formula  symmetry  system  functional  remark  result  measured
CuAgCl2  P-4m2  -  AM05  -  Debye temperature ΘD from the average sound velocity 142.6 K  -
GaBNSb  P3m1  +3.6% biaxial strain in the (0001) plane, other dimensions held  HISS  -  average DOS within approximately ±0.2 eV of the Fermi level 0.089 states/eV per atom  -
Heusler Co2MnGa  Fm-3m  -  DFT-LDA  -  total magnetic moment per atom 1.01 Bohr magnetons per atom  saturation moment per atom 1.02 μB
Hg2SeTe  P3m1  -  MACE-MPA-0 (machine-learned potential)  -  lowest optical phonon frequency at Γ (imaginary shown as negative) 20.73 1/cm  -
CuAgMnSnSe4  I-4  on the lattice of CuAgHgSnSe4  HSE06 hybrid DFT  -  max. atomic spin moment ms 4.576 μ_B  -
MgMoIr2  P4/mmm  -  PET-OMAD-S (machine-learned potential)  -  average volume per atom 14.7 A^3/atom  -
hexagonal diamond silicon  -  +3% (10-10) biaxial strain, out-of-plane dimension fixed  DFT (PBEsol)  -  E_strain 24.66 meV per atom; average in-plane normal stress (+ tensile, − compressive) 6.228 GPa  -
YSc2In3N6  P-3m1  -  r2SCAN+rVV10  -  E_form -1.08 eV per atom  -
MgCdIn  F-43m  -  DFT-LDA  -  average DOS within approximately ±0.4 eV of the Fermi level 0.381 states/eV per atom  -
Eu2PdCuP2  P-6m2  -  DFT (PBEsol)  -  elastic constant C13 54.97 GPa; elastic constant C33 106.1 GPa; elastic constant C44 48.93 GPa; max. atomic spin moment ms 6.681 μ_B; Poisson's ratio (Voigt–Reuss–Hill average) 0.268; longitudinal wave velocity of the polycrystalline aggregate 4.501 km s⁻¹  -
B20 nickel monosilicide  -  -  optB88-vdW  without LO-TO splitting  highest optical phonon frequency at Γ 360 1/cm  NiSi (Pnma): highest zone-centre phonon 398 cm⁻¹ (film, Raman scattering at room temperature)
Cd3ZnSTe3  P3m1  -  DFT (PBEsol)  -  VRH shear modulus G 16.11 GPa; E_Hill 43.31 GPa; elastic constant C11 67.95 GPa; elastic constant C12 36.42 GPa; elastic constant C13 31.18 GPa  -
calcite calcium carbonate  -  +1.5% (10-10) biaxial strain  r2SCAN meta-GGA  -  average volume per atom 12.5 A^3/atom  unstrained CaCO3 (R-3c): volume 12.20 Å³/atom (diffraction)
Sc2AuAl3  R-3m  -  MACE-MPA-0 (machine-learned potential)  -  VRH shear modulus G 66.05 GPa; E_Hill 164.8 GPa; elastic constant C11 191.9 GPa; elastic constant C12 63.13 GPa; elastic constant C13 64.69 GPa; elastic constant C33 212.4 GPa  -
Pb2VO4  I4/mmm  -  DFT (PBEsol)  -  average volume per atom 13.3 A^3/atom  -
Mg5S3Te2  Imm2  -  r2SCAN meta-GGA  -  D_calc 2.956 g cm⁻³; mean nearest-neighbour distance 2.518 angstrom; a-axis lattice constant 4.230 angstrom; b lattice parameter 21.49 angstrom; length of lattice vector c 5.845 angstrom; S–neighbour distance averaged over the 4 closest atoms 2.484 angstrom  -